Calculated properties

Na₆PBi (P6̄m2) by PET-MAD-S 1.6 (machine-learned potential) -> second-order elastic constant C44 6.57 GPa, ν (Hill average) 0.295, polycrystalline longitudinal sound velocity 3.463 km/s, polycrystalline transverse sound velocity 1.868 km/s, Debye temperature from elastic constants 207.3 K
bismuth antimonide (P2/m), +4.5% shear strain between [001] and [010] by PBEsol -> average nearest-neighbour interatomic distance 2.965 Å, shortest Sb–neighbor distance in the first coordination shell 2.906 Å, maximum distance from Sb to its first-shell neighbors 3.508 Å
MnFe₂Co₄Ni₅ (Pmmm), +3.6% uniaxial strain along [001] by PBEsol -> average volume per atom 10.7 Å3/atom
HfSSe (P3m1) by MACE-MPA-0+D3(BJ) (machine-learned potential) -> Hill shear modulus 25.04 GPa, Young's modulus (Voigt–Reuss–Hill average) 60.95 GPa, second-order elastic constant C11 132.4 GPa, second-order elastic constant C12 22.54 GPa, second-order elastic constant C13 7.53 GPa, second-order elastic constant C33 39.82 GPa
TiV₃O₆ (R3), +1% biaxial strain in the (0001) plane by PBEsol -> average volume per atom 9.8 Å3/atom
YGa₂Al₃N₆ (P3m1) by MACE-MPA-0 (machine-learned potential) -> average volume per atom 12.2 Å3/atom
hexagonal BaVSe₃ by PBE -> average volume per atom 25.6 Å3/atom; vs experimental value: volume = 24.87 Å³/atom (diffraction)
fcc aluminium, +2% uniaxial strain along [111] by PBE -> average DOS within approximately ±0.2 eV of the Fermi level 0.399 states/eV per atom, average Fermi velocity 15.19 10⁵ m/s, E_strain 1.247 meV per atom, σ (uniaxial, tension positive) 2.007 GPa
AgIn (P4/mmm) by PBEsol -> frequency of the lowest Γ-point optical mode (negative values denote imaginary frequencies) 77.14 cm-1
Cs2RbI3 (I4/mmm), +1.5% uniaxial strain along [001] by MACE-MPA-0+D3(BJ) (machine-learned potential) -> E_strain 0.908 meV per atom, σ (uniaxial, tension positive) 0.351 GPa
NaO₃Br (P2₁3) by PBEsol -> calculated band gap 4.44 eV; vs experimental value: optical gap = 4.85 eV (single crystal, fundamental absorption, indirect transitions, optical absorption)
Co₂Ni₂GeSi₃ (Pm) by MACE-MPA-0 (machine-learned potential) -> average volume per atom 12.2 Å3/atom
hexagonal gadolinium(III) oxide by MACE-MPA-0 (machine-learned potential) -> Γ-point frequency of the computational cell's topmost phonon branch 555.0 cm-1
LiRuIn2 (Fm-3m) by PBE -> average DOS within approximately ±0.2 eV of the Fermi level 0.508 states/eV per atom, average Fermi velocity 6.328 10⁵ m/s, Hill shear modulus 41.41 GPa, Young's modulus (Voigt–Reuss–Hill average) 108.6 GPa, second-order elastic constant C11 121.5 GPa, second-order elastic constant C12 83.25 GPa
Hf2Si3C4Ge (R3m), +3% biaxial strain in the (0001) plane by PBE -> average DOS within approximately ±0.2 eV of the Fermi level 0.162 states/eV per atom
alpha-Bi2SeO5 (Aem2), +0.8% biaxial strain in the (001) plane by PBE+D3(BJ) -> unit-cell parameter a 11.48 Å, cell length b 16.55 Å, lattice parameter c 5.501 Å, calculated density 7.334 g/cc, average nearest-neighbour interatomic distance 1.954 Å, shortest Se–neighbor distance in the first coordination shell 1.711 Å; vs experimental value: Bi2SeO5 (Aem2): a = 11.425, b = 16.244, c = 5.487 Å (293 K, diffraction, on the paper's own axes)